Within PBE+D3, CuSe (P6₃/mmc, No. 194) (optimized from the NiAs prototype) is found to have a DOS within ~0.2 eV of EF of 0.649 states/eV per atom and an average Fermi velocity of 5.358 10⁵ m/s. SnGeSi2O8 (Pm) (+1% biaxial strain in the (001) plane) was studied in DFT-PBEsol, where its distance from O to its farthest first-shell neighbor equals 2.089 angstrom and its εzz (z normal to the (001) plane) equals -1.058 %. Within DFT-PBEsol, Cu₂NiSn (F-43m, No. 216) is found to have a heat of formation of -0.08 eV atom⁻¹. In the lab, Cu2NiSn (alloy, Fm-3m) shows a formation enthalpy of -0.1461 eV/atom (298 K, tin solution drop calorimetry). FePt2Pd (P4/mmm) was studied in DFT-PBEsol (remark: not the ground state; without LO-TO splitting), where its highest optical phonon frequency at Γ equals 220 cm^-1. Within DFT-PBEsol, Sr₂ZrTiO₆ (Amm2, No. 38) (remark: doubtful) is found to have a hole eff. mass (directional harmonic avg.) of 1.387 m₀. Within DFT-PBEsol, B2 CoGa is found to have a ρ of 9.188 g cm⁻³, a mean distance to the closest neighbouring atom of 2.472 angstrom, a lattice parameter a of 2.854 angstrom and an average of the 8 shortest interatomic distances from the Ga site of 2.472 angstrom. In the lab, it shows a = 2.87 Å (CsCl (B2) type). B2 PtAl (Pm-3m, No. 221) (biaxial ε∥ = +1.5%, (001) plane) was studied in MEAM (force field) (remark: without LO-TO splitting), where its highest optical phonon frequency at Γ equals 350 cm^-1. Within AM05+U, EuBi₃ (P4/mmm, No. 123) is found to have a magnetic moment of 0.00 μB per atom. Within DFT-PBEsol, Ta₅Nb (P2/m, No. 10) (ε_[001] = -1.2%, uniaxial) is found to have a lattice parameter a of 2.845 angstrom, a lattice parameter b of 4.664 angstrom, a unit cell dimension c of 7.950 angstrom, a ρ of 15.71 g cm⁻³, a mean distance to the closest neighbouring atom of 2.804 angstrom and a distance from tantalum to the closest atom in its first coordination shell of 2.801 angstrom. wurtzite SiGe (ε_[11-20] = -2.4%, uniaxial) was studied in DFT (LDA), where its cell volume per atom equals 20.2 Å³ per atom. 3R-NbS₂ was studied in PET-OMAD-S (machine-learned potential) (remark: doubtful: it includes the strain energy of another functional's geometry), where its heat of formation equals -1.12 eV atom⁻¹. Experimentally, NbS2 (phase not stated) has a formation enthalpy of -356 kJ/mol (298.15 K). Within MACE-MPA-0 (machine-learned potential), LuBiSc2O6 (P4/mmm) (remark: without LO-TO splitting) is found to have a highest optical phonon frequency at Γ of 786 cm^-1.